Calculated properties

HSE06 predicts that GaMg$_{2}$CuS$_{4}$ [#121] has a calculated VBM–CBM gap of 2.96 eV. HSE06 predicts that InTeS [#14] has a calculated VBM–CBM gap of 1.45 eV. Experimentally, TlGaTe2 (I4/mcm) has a band gap of 0.84 eV (thermal gap from electrical transport). G0W0 with spin-orbit coupling predicts that TlGaTe2 [I4/mcm] has a calculated VBM–CBM gap of 1.17 eV. r2SCAN predicts that Pt$_{2}$Tl$_{2}$O$_{7}$ pyrochlore has a calculated VBM–CBM gap of 1.06 eV. Experimentally, Sb2Te2Se (R-3m) has a band gap of 0.34 eV (296 K, optical transmission). GW (G0W0 from HSE06) predicts that tetradymite-type Sb$_{2}$Te$_{2}$Se [#166] (start: HSE06) has a calculated VBM–CBM gap of 0.44 eV. HSE06 gives CdMg$_{2}$Se$_{3}$ [#9] a calculated VBM–CBM gap of 2.85 eV. r2SCAN gives Nb3Mo2 [I4/mmm] a calculated VBM–CBM gap of 0.00 eV. HSE06 gives La11V12O36 [P1] a calculated VBM–CBM gap of 0.97 eV. HSE06 predicts that orthorhombic perovskite terbium orthoferrite (remark: 4f levels left out) has a calculated VBM–CBM gap of 3.61 eV. r2SCAN gives Co$_{7}$Hf$_{2}$ [#69] a calculated VBM–CBM gap of 0.00 eV. G0W0 with spin-orbit coupling gives chalcopyrite SnMgAs$_{2}$ [#122] a calculated VBM–CBM gap of 1.42 eV. Experimentally, SnAlCuSe4 (tetragonal) has a band gap of 1.9 eV. r²SCAN+rVV10 gives SnAlCuSe$_{4}$ [#82] a calculated VBM–CBM gap of 0.91 eV.